Calculated properties

trigonal RbCrS₂O₈ (P-3); r2SCAN+U fit to orders, Monte Carlo; Curie temperature by the fit to orders: 4 K
CaAgCuF6 (R-3); r2SCAN; density: 4.09 g/cm³; cohesive energy: 3.96 eV/atom
hexagonal AlMg₂CaN₃ (P6₃mc); r2SCAN; magnetic moment: 0.00 μB/atom
monoclinic Cr₄Na₃O₈ (C2/m); r2SCAN; formation energy: -2.27 eV/atom
Li3NdAs2 (P-3m1); r2SCAN (remark: 4f levels left out); calculated least direct gap: 1.13 eV
orthorhombic Li₇N₂Cl (Cmcm); r2SCAN; magnetic moment: 0.00 μB/atom
monoclinic TiPdNaCl₇ (C2/m); r2SCAN+U; formation energy: -1.43 eV/atom
CaCO3 (Cmcm); r2SCAN; density: 2.63 g/cm³; energy above competing phases: 26 meV/atom; cohesive energy: 6.05 eV/atom [experiment: CaCO3 (R-3c): density 2.7102 g/cm³ (293 K, given as specific gravity), cohesive energy 2849.3 kJ/mol (298 K, enthalpy of atomisation at 298.15 K)]
VLi₆Cl₈ Suzuki phase; r2SCAN; formation energy: -2.00 eV/atom
monoclinic Rh₂NiSe₄ (C2/m); r2SCAN; magnetic moment: 0.00 μB/atom
SrCuScSe3 (Cmcm); r2SCAN; volume: 22.7 Å³/atom
Ti2N (P63mc); r2SCAN; volume: 12.4 Å³/atom [experiment: Ti2N (I41/amd): volume 12.58 Å³/atom (diffraction)]
K2PtAs2Se6 (P-3); r2SCAN; electronic permittivity by r2SCAN: 8.26
tetragonal SrSO₄ (I4₁/a); r2SCAN; magnetic moment: 0.00 μB/atom
orthorhombic AcLuS₃ (Pnma); r2SCAN; density: 6.90 g/cm³; energy above competing phases: 32 meV/atom; cohesive energy: 5.79 eV/atom
cubic AcAlO₃ (Pm-3m); PBE; magnetic moment: 0.00 μB/atom